We ran r²SCAN+rVV10 on ZnCd2Se2S (space group Cmc2_1, #36) and found that its formation energy is -0.79 eV atom⁻¹.
We ran r²SCAN+rVV10 on RhBiSe (space group Pbca, #61) (temperature: 300) and found that its max. principal κL (300 K, BTE, r2SCAN) is 12.75 W/(m K), its Tr(κL)/3 of the isotopically pure material at 300 K (BTE, r2SCAN functional) is 11.33 W/(m K), its τ_4ph⁻¹/τ_tot⁻¹ for heat-carrying modes (r2SCAN-BTE, T = 300 K) is 2.7 %, its phonon mean free path at 50% cumulative lattice thermal conductivity at 300 K (BTE, r2SCAN) is 138.3 nm, its BTE-calculated LTC along the a axis at 300 K using r2SCAN is 11.62 W/(m K) and its lattice contribution to the thermal conductivity along b at 300 K (Boltzmann transport, r2SCAN meta-GGA) is 12.75 W/(m K).
When Hf2TiNb3O9N3 (space group P21) is calculated with HSE, the formation energy is -2.56 eV atom⁻¹.
We ran r²SCAN+rVV10 on AlZnCuAgSe4 (space group I-4, #82) and found that its L* is 43, its CIELAB red–green component is -1, its smallest eigenvalue of the plasma frequency tensor is 2.36 eV, its principal plasma energy ratio ħω_p,mid/ħω_p,max is 0.98, its plasmonic FOM (−Re ε/Im ε) at 1064 nm is 0.62 and its reflectivity at 1064 nm is 41 %.
When Ba6Bi3O2 (space group I4/mmm) is calculated with r²SCAN+rVV10, the net magnetization is 0.00 μ_B/atom.
We ran r²SCAN on Zn2Mg3Sr (space group P6/mmm, #191) and found that its width of the spectral range with hyperbolic behavior is 0.00 eV, its chroma C* is 5, its L* is 88, its CIELAB red–green component is 1, its b* component in CIE L*a*b* color space is 5 and its smallest eigenvalue of the plasma frequency tensor is 5.08 eV.
We ran r²SCAN on LaAlN2 (space group I-42d) (remark: without LO-TO splitting) and found that its highest optical phonon frequency at Γ is 694 1/cm.
When the (120) surface of La2W2O9 (space group P-1) is calculated with r²SCAN, the surface formation energy is 0.68 J/m2.
We ran r²SCAN on Ir2Bi5O12 (space group C2/m, #12) and found that its width of the spectral range with hyperbolic behavior is 0.34 eV, its chroma C* is 7, its L* is 51, its CIELAB red–green component is 4, its b* component in CIE L*a*b* color space is -5 and its solar absorptance of a flat surface is 75 %.
When PtMgO3 (space group R-3, #148) (temperature: 300) is calculated with r²SCAN, the c-axis lattice thermal conductivity at 300 K from the Boltzmann transport equation with r2SCAN is 13.71 W/(m K).
When Mn2FeCo2 (space group I4/mmm) is calculated with r²SCAN, the formation energy is -0.21 eV atom⁻¹.
We ran r²SCAN on Be2SnGeP4 (space group I-4) and found that its formation energy is -0.31 eV atom⁻¹.
When Al10Ga2NiMgSc (space group P4mm, #99) is calculated with r²SCAN, the theoretical bandgap energy is 0.00 eV.
We ran r²SCAN on chalcopyrite copper gallium sulfide and found that its V/N is 18.6 Å³/atom. When it is measured, the volume is 18.75 Å³/atom (diffraction).
When the (311) surface of rock-salt CdS (space group Fm-3m) is calculated with r²SCAN, the surface formation energy is 0.51 J/m2.
When dizirconium carbide (Zr2C) (space group R-3m, #166) (spin-orbit: if heavy) is calculated with r²SCAN, the r2SCAN resistivity of a square wire of width 8 nm at 300 K, including any spin-orbit correction is 34.2 uOhm cm.